Computed values

## cubic perovskite BaRuO3 (space group Pm-3m)
PBEsol+DMFT results
long-time d-shell moment in the paramagnet (maximum over sites): 0.985 μ_B
instantaneous d-shell moment (maximum over sites): 1.751 μ_B
ratio of the quasiparticle effective mass to the band mass: 2.109

## Cd2Zn3SSe4 (space group R3m, rhombohedral), (11-20)-plane biaxial strain: -3%
HISS results
atomic volume: 23.5 Å3/atom

## In2GaP3 (space group P3m1)
r2SCAN meta-GGA results
remark: without LO-TO splitting
highest-frequency Γ mode without LO–TO splitting: 363 cm^-1

## ordered Sc0.6Al0.4N (space group C2/m, monoclinic)
DFT (PBEsol) results
heat of formation: -1.69 eV/atom

## Nb2CoIr3 (space group R-3m, rhombohedral)
AM05 results
density of states within about 0.2 eV of the Fermi energy: 1.344 states/eV per atom
spin polarization P close to the Fermi level: -6.73 %
largest local magnetic moment (spin contribution): 0.408 μ_B

## BaSrCa2Li (space group P4/mmm, tetragonal), in the BaSrCa2Cu lattice
rMS-RPBEl results
density of states within about 0.2 eV of the Fermi energy: 1.294 states/eV per atom

## InGaS2Te (space group Cc, monoclinic)
PET-OMat-S (machine-learned potential) results
bulk modulus B_0: 20 GPa

## inverse Heusler Fe2CoSi
revTPSS results
total magnetic moment per atom: 1.24 μB/atom
experiment: saturation moment per atom 1.3 μB (polycrystal, 1.8 K, SQUID magnetometry)